PBEsol+D3 gives BaMgO2 (Pmma) (remark: doubtful: it includes the strain energy of another functional's geometry) a mixing energy relative to BaO and MgO in the P63/mmc structure of 541.7 meV/atom.
r²SCAN gives MoSiN2 (P3m1) a mean atomic volume of 10.4 Å³/atom.
r²SCAN predicts that Hg5S3Te2 (Imm2) (remark: without LO-TO splitting) has a maximum zone-center phonon frequency (no LO-TO splitting) of 263 cm⁻¹.
PET-MAD-S 1.6 (machine-learned potential) gives Y3ScAg6 (Amm2) a formation energy per atom of -0.29 eV/atom.
sX-LDA predicts that gallium bismuthide (GaBi) (P4/nmm) has a calculated band gap E_g of 0.00 eV.
LDA predicts that AlCoIrNi (Pmmm) has a net magnetization of 0.11 Bohr magnetons per atom.
HSE06 predicts that Mg2SSe (P-4m2) (+0.5% biaxial strain in the (100) plane) has a calculated lowest direct band-gap energy E_dir of 3.796 eV.
HSE06+D3(BJ) gives BiN2F5 (Immm) (on the lattice of SbN2F5) a calculated lowest direct band-gap energy E_dir of 4.965 eV.
r²SCAN gives La3N2S (P-3m1) a ρ_0λ along c of 120.4 10⁻¹⁶ Ω m².
r²SCAN gives cubic perovskite barium stannate a mean atomic volume of 14.1 Å³/atom. Experimentally, it has a volume of 13.87 Å³/atom (diffraction).
r²SCAN gives In4AlN5 (Imm2) a formation energy per atom of -0.35 eV/atom.
r²SCAN+rVV10 predicts that galena (lead(II) sulfide) (-1.5% uniaxial strain along [110]) (remark: without LO-TO splitting) has a maximum zone-center phonon frequency (no LO-TO splitting) of 75 cm⁻¹. In the lab, unstrained PbS (Fm-3m) shows a highest zone-centre phonon of 65.04 cm⁻¹ (300 K, zone-centre TO phonon).
PBEsol predicts that ScAlN2 (R3m) (+1% uniaxial strain along [0001]) has an energy difference ΔE with respect to the unstrained lattice of 1.049 meV/atom and a tension-positive uniaxial stress of 2.845 GPa.
PET-OMAD-S (machine-learned potential) predicts that MgCdPt2In2 (P-4m2) (+1% biaxial strain in the (001) plane) has a frequency of the lowest Γ-point optical mode (negative values denote imaginary frequencies) of 65.50 cm⁻¹.
HSE06 gives Fr2Mn2BrCl5 (Amm2) (remark: not the ground state) a calculated band gap E_g of 4.25 eV.
r²SCAN gives Pt4Pd6LiCu (I4/mmm) a crystallographic density D_x of 14.29 g cm⁻³, an average distance from each atom to its closest neighbor of 2.679 Å, an a of 3.908 Å, a unit cell dimension c of 22.67 Å, an average bond length from Cu to its 12 closest atoms of 2.651 Å and an average bond length from Li to its 12 closest atoms of 2.651 Å.